DFT results

Q: What does r²SCAN+rVV10 give for a (100) slab of sodium hexafluoroarsenate (Fm-3m, #225)?
A: The EA (semi-local DFT) is 3.69 eV and the semilocal ionization energy is 10.23 eV.

Q: What does r²SCAN+rVV10 give for a (10-14) slab of ScGaB2O6 (R-3, #148)?
A: The EA (semi-local DFT) is 2.84 eV and the semilocal ionization energy is 7.92 eV.

Q: What does r²SCAN+U+rVV10 give for the (110) surface of MnSn2O6 (P42/mnm)?
A: The EA (semi-local DFT) is 6.47 eV and the semilocal ionization energy is 7.85 eV.

Q: What does r²SCAN+rVV10 give for a (110) slab of rubidium lanthanum tungstate (C2/m, #12)?
A: The EA (semi-local DFT) is 2.13 eV and the semilocal ionization energy is 6.25 eV.

Task: estimate the r²SCAN result for the (110) surface of MgIn2O4 (Imma).
Answer: EA (semi-local DFT) 4.20 eV and semilocal ionization energy 6.22 eV

Task: estimate the r²SCAN+rVV10 result for a (310) slab of Ga2InN3 (Cmc21, #36) (remark: about 0.4 eV more on a face of like energy).
Answer: EA (semi-local DFT) 4.36 eV and semilocal ionization energy 5.75 eV

Q: What does r²SCAN give for a (110) slab of AlBi3O6 (Cmc21, #36) (remark: the crystal distorts in a learned potential)?
A: The EA (semi-local DFT) is 2.60 eV and the semilocal ionization energy is 5.83 eV.

Q: What does r²SCAN give for the (110) surface of Ho3GaO6 (Cmc21) (remark: 4f levels left out)?
A: The EA (semi-local DFT) is 1.38 eV and the semilocal ionization energy is 5.67 eV.

Task: estimate the r²SCAN result for a (20-5) slab of Fe7Ca2O11 (C2/m, #12) (remark: about 1.3 eV less on a face of like energy).
Answer: EA (semi-local DFT) 4.26 eV and semilocal ionization energy 4.56 eV

Task: estimate the r²SCAN result for a (001) slab of strontium aluminate (C2, #5) (remark: from the mean of two faces 1.6 eV apart).
Answer: EA (semi-local DFT) 1.93 eV and semilocal ionization energy 6.80 eV

Q: What does r²SCAN give for a (110) slab of Ag3LiO2 (Ibam, #72) (remark: from the mean of two faces 0.5 eV apart)?
A: The EA (semi-local DFT) is 4.02 eV and the semilocal ionization energy is 5.06 eV.

Task: estimate the r²SCAN+U+rVV10 result for a (11-20) slab of WMnMg2O6 (R3, #146) (remark: a learned potential puts a cut that couldn't be used 0.56 J/m² lower).
Answer: EA (semi-local DFT) 3.86 eV and semilocal ionization energy 6.23 eV

Task: estimate the r²SCAN+rVV10 result for the (0001) surface of MoS2 (P63/mmc).
Answer: EA (semi-local DFT) 4.49 eV and semilocal ionization energy 5.27 eV
Experiment gives MoS2 (2H monolayer, P63/mmc) an ionisation energy of 6.02 eV (monolayer, UPS). Experiment gives MoS2 (P63/mmc) an electron affinity of 4 eV.

Task: estimate the r²SCAN+rVV10 result for a (001) slab of arsenic trioxide (P21, #4).
Answer: EA (semi-local DFT) 2.36 eV and semilocal ionization energy 6.15 eV

Q: What does r²SCAN give for a (110) slab of chalcopyrite copper aluminum ditelluride?
A: The EA (semi-local DFT) is 3.34 eV and the semilocal ionization energy is 5.00 eV.

Task: estimate the r²SCAN+rVV10 result for a (010) slab of Al2GaP3 (Cc, #9).
Answer: EA (semi-local DFT) 3.95 eV and semilocal ionization energy 5.80 eV

Q: What does r²SCAN+rVV10 give for a (101) slab of schiavinatoite (NbBO4) (remark: about 0.7 eV more on a face of like energy)?
A: The EA (semi-local DFT) is 4.18 eV and the semilocal ionization energy is 7.33 eV.

Task: estimate the r²SCAN+rVV10 result for a (102) slab of CdBaSbF (P4/nmm, #129).
Answer: EA (semi-local DFT) 3.08 eV and semilocal ionization energy 3.64 eV

Task: estimate the r²SCAN+rVV10 result for a (001) slab of Al14Mg3O24 (Cm, #8).
Answer: EA (semi-local DFT) 1.51 eV and semilocal ionization energy 6.90 eV

Task: estimate the r²SCAN+rVV10 result for a (101) slab of PbLi2GeS4 (I-42m, #121).
Answer: EA (semi-local DFT) 2.97 eV and semilocal ionization energy 5.53 eV

Q: What does r²SCAN give for the (100) surface of perovskite YGaO3 (Pnma) (remark: about 0.7 eV less on a face of like energy)?
A: The EA (semi-local DFT) is 2.22 eV and the semilocal ionization energy is 7.04 eV.

Task: estimate the r²SCAN result for the (010) surface of LaYO2(O2) (Cm) (remark: a learned potential puts a cut that couldn't be used 0.33 J/m² lower).
Answer: EA (semi-local DFT) 0.60 eV and semilocal ionization energy 4.70 eV

Task: estimate the r²SCAN result for a (100) slab of LuPrO3 (Pnma, #62) (remark: about 0.3 eV more on a face of like energy; 4f levels left out).
Answer: EA (semi-local DFT) 0.67 eV and semilocal ionization energy 5.70 eV

Task: estimate the r²SCAN+rVV10 result for a (100) slab of layered perovskite Ti2Ca3O7.
Answer: EA (semi-local DFT) 1.77 eV and semilocal ionization energy 4.67 eV